ordered Sr0.5Ca0.5RuO3 (Imm2, orthorhombic)
functional: DFT-PBEsol
lattice parameter a: 5.460 Å
b-axis lattice constant: 7.696 Å
unit cell dimension c: 5.533 Å
ρ: 6.083 g/cm3
mean distance to the closest neighbouring atom: 2.052 Å
shortest bond length from O to its first coordination sphere: 1.965 Å

Cs2RbMn2F7 (I4/mmm)
functional: PBE+U
lattice parameter a: 4.361 Å
unit cell dimension c: 23.54 Å

BN (P6_3/mmc, hexagonal), (0001) in-plane biaxial strain of +2.4%
functional: rVV10
lattice parameter a: 2.576 Å
ρ: 2.135 g/cm3
mean distance to the closest neighbouring atom: 1.487 Å
shortest bond length from B to its first coordination sphere: 1.487 Å
longest B bond length in the first coordination shell: 1.487 Å
strain perpendicular to the (0001) plane: 0.371 %
experiment: unstrained BN (hexagonal layered (h-BN), P63/mmc): a = 2.504, c = 6.658 Å (powder, 300 K, x-ray diffraction); unstrained BN (hexagonal, P63/mmc): density 2.27 g/cm³ (ceramic, sintered)

NbPI (P-6m2, hexagonal)
functional: PBE+D3(BJ)
lattice parameter a: 3.546 Å
unit cell dimension c: 11.81 Å
ρ: 6.473 g/cm3
mean distance to the closest neighbouring atom: 2.657 Å
shortest bond length from Nb to its first coordination sphere: 2.501 Å
longest Nb bond length in the first coordination shell: 2.813 Å